Experiment gives C (Fd-3m) a = 3.57 Å (diamond). At the AM05 level, C in Fd-3m shows a lattice constant a of 3.551 Å.
At the r²SCAN+U level, spinel CdCr2O4 shows a spin moment of Cr of 2.50 μB.
According to B3LYP, pyrite-type ZnS2 has a volume of 18.7 Å³ per atom.
According to r²SCAN0, CuAs2O4 in P42/mbc has a computed band gap of 4.86 eV.
Measurements on TiAl3 (I4/mmm) find a = 3.848, c = 8.596 Å. According to PBE+D3, D022 TiAl3 has a lattice constant a of 3.795 Å and a lattice constant c of 8.496 Å.
As measured, V2O3 (R-3c) has a shear modulus of 81.2 GPa (α-Al2O3 type (trigonal), single crystal, 298 K, Hill average, ultrasonic pulse), a Poisson's ratio of 0.294 (α-Al2O3 type (trigonal), single crystal, 298 K, Hill average, ultrasonic pulse), a C11 of 265 GPa (high-temperature metallic phase, 298 K), a C12 of 71.5 GPa (high-temperature metallic phase, 298 K) and a C13 of 150 GPa (high-temperature metallic phase, 273 K). At the LAK level, corundum-type V2O3 shows an isotropic shear modulus of 101 GPa, an isotropic Young's modulus of 261 GPa, an isotropic Poisson's ratio of 0.292, an elastic constant C11 of 336 GPa, an elastic constant C12 of 137 GPa and an elastic constant C13 of 151 GPa.
Measurements on LaFeO3 (Pnma) find a volume of 12.14 Å³/atom (275 K, diffraction). According to r²SCAN0, orthorhombic LaFeO3 in Pnma has a volume of 12.0 Å³ per atom.
Experiment gives ThSi2 (P6/mmm) a = 4.136, c = 4.126 Å (AlB2 type, low-temperature form). According to rev-vdW-DF2, β-ThSi2 has a lattice constant a of 4.126 Å and a lattice constant c of 4.144 Å.